Formula, Symmetry, Case, Theory, Remark, Result, experimental value
CuF2, -, "sheet, on the lattice of AgF2", r2SCAN, -, VBM depth below vacuum 7.87 eV, -
PtPd2NiGe2, P-4m2, -, MACE-MPA-0 (machine-learned potential), without LO-TO splitting, highest Γ-point phonon frequency 253 cm⁻¹, -
HfMn, "Pm3̄m, cubic", -, MACE-MPA-0 (machine-learned potential), -, ΔH_f -0.18 eV atom⁻¹, -
Ge₂Sn, "P3m1, trigonal", -, LDA, -, volume 25.5 Å³ per atom, -
Cd₂AsI, "P6̄m2, hexagonal", -, r2SCAN, -, lattice parameter a 4.166 angstrom; c-axis length 7.304 angstrom; crystallographic density D_x 6.454 g/cm3; mean distance to the closest neighbouring atom 2.921 angstrom, -
HfZrNb₂O₈, "C222, orthorhombic", -, PBE, doubtful, N(E) within ~0.4 eV of E_F 0.527 states/eV per atom, -
KIn₂CP, "P4mm, tetragonal", -, PET-OMat-S (machine-learned potential), -, volume 26.3 Å³ per atom, -
Ru₅Pt, "P6̄m2, hexagonal", -, PBEsol, without LO-TO splitting, highest Γ-point phonon frequency 272 cm⁻¹, -
Li₂P₂Te₃S₃, "Cm, monoclinic", -, PBE, -, average nearest-neighbor distance at the 4-coordinate Li site 2.720 angstrom, -
K₆PbNiO₅, "P1̄, triclinic", -, PBE+U, -, volume 23.0 Å³ per atom, -
AuCu5Sn6, P-3m1, -, r2SCAN, -, ΔH_f -0.02 eV atom⁻¹, -
Gd₅In₂Bi₆, "P2/m, monoclinic", -, PBE+U, -, lattice parameter a 8.058 angstrom; lattice parameter b 4.437 angstrom; c-axis length 22.37 angstrom; interaxial angle β in the conventional cell 90.10 °, -
LaLuO3, P3m1, -2.4% biaxial strain in the (0001) plane, SevenNet-0 (machine-learned potential), without LO-TO splitting, highest Γ-point phonon frequency 519 cm⁻¹, -
Fe₂Sn, "Cmmm, orthorhombic", -, PET-OMat-S (machine-learned potential), -, volume 15.2 Å³ per atom, Fe2Sn (P63/mmc): volume 13.45 Å³/atom (diffraction)
PbSi₃Ge₄, "Amm2, orthorhombic", -, PBE, -, minimum optical phonon frequency ω_min at the Γ point (imaginary modes negative) 22.59 cm⁻¹, -
Rh₂Au₂CS, "P4mm, tetragonal", -, rev-vdW-DF2, -, crystallographic density D_x 11.21 g/cm3; mean distance to the closest neighbouring atom 2.186 angstrom; lattice parameter a 3.617 angstrom; c-axis length 7.291 angstrom; average S-site bond length (first coordination sphere) 2.205 angstrom, -
ScGa₃N₄, "Pm3̄m, cubic", +1.5% biaxial strain in the (110) plane, GFN1-xTB (tight binding), -, energy relative to the unstrained structure 3.313 meV per atom; average in-plane stress (tensile positive) 3.557 GPa, -
PtNi₅, "P2/m, monoclinic", -, LDA, doubtful: it includes the strain energy of another functional's geometry, ΔH_f 0.05 eV atom⁻¹, -
trigonal Se, P3221, +0.5% biaxial strain in the (0001) plane, r2SCAN+D3(BJ), -, c-axis length 5.011 angstrom; crystallographic density D_x 4.817 g/cm3; mean distance to the closest neighbouring atom 2.382 angstrom; shortest Se nearest-neighbour distance 2.382 angstrom; longest Se bond length in the first coordination shell 2.382 angstrom; lattice strain Δd/d_0 of the (0001) planes -0.213 %, "unstrained Se (A8, P3121): a = 4.35, c = 4.96 Å; unstrained Se (α, blue, hexagonal, P3121): density 4.79 g/cm³ (293 K)"
GeSi5, Cmc21, -, LDA, -, computed smallest direct gap 0.475 eV, -
Ga4Al2P3Sb3, P-4m2, +1.2% uniaxial strain along [110], GLLB-SC, -, hole effective mass (harmonic mean over directions) 0.143 m_e, -
Li2CrF6, P42/mnm, +1% uniaxial strain along [001], vdW-DF-C09, -, magnetic moment per atom 0.22 μB/atom, -
calcite-type ScBO3, R-3c, -, PBE, -, crystallographic density D_x 3.361 g/cm3; mean distance to the closest neighbouring atom 1.538 angstrom; lattice parameter a 4.793 angstrom; c-axis length 15.47 angstrom; average nearest-neighbor distance at the 6-coordinate Sc site 2.143 angstrom, "density 3.45 g/cm³ (calcite type), a = 4.76, c = 15.3 Å (G0_1 type)"
SnGeSi₁₄, "P4̄2m, tetragonal", -, PET-OMat-S (machine-learned potential), -, minimum optical phonon frequency ω_min at the Γ point (imaginary modes negative) 87.07 cm⁻¹, -
cubic K3Sb, Fm-3m, at 2 GPa, PBE, -, minimum optical phonon frequency ω_min at the Γ point (imaginary modes negative) 75.55 cm⁻¹, -
In₂GaPSb₂, "Imm2, orthorhombic", on the lattice of In2AlPSb2, PBEsol, -, mean distance to the closest neighbouring atom 2.627 angstrom; average nearest-neighbor distance at the 4-coordinate Ga site 2.566 angstrom, -
MoCo, "P6̄m2, hexagonal", on the lattice of MoRu, PBE, -, N(E) within ~0.2 eV of E_F 1.229 states/eV per atom; average v_F 3.310 10⁵ m/s; spin polarisation in the vicinity of the Fermi level -15.55 %; maximum atom-resolved spin moment 1.121 μB, -
K₃P, "P6₃/mmc, hexagonal", +3.6% shear strain between [1-100] and [0001], PBE0, -, computed E_g 1.54 eV, -
1T-SnSe₂, -, "-1.5% biaxial strain in the (0001) plane, other dimensions held", MACE-MPA-0+D3(BJ) (machine-learned potential), without LO-TO splitting, highest Γ-point phonon frequency 219 cm⁻¹, -
NiVAlO₄, "Imma, orthorhombic", -, PBE+U, -, volume 10.4 Å³ per atom, -
GeBiGa3Te7, P3m1, +1.5% biaxial strain in the (0001) plane, rVV10, -, energy relative to the unstrained structure 2.069 meV per atom; average in-plane stress (tensile positive) 0.631 GPa, -
HfTiNb₂N₄, "P2/m, monoclinic", -, MACE-MPA-0 (machine-learned potential), -, volume 10.8 Å³ per atom, -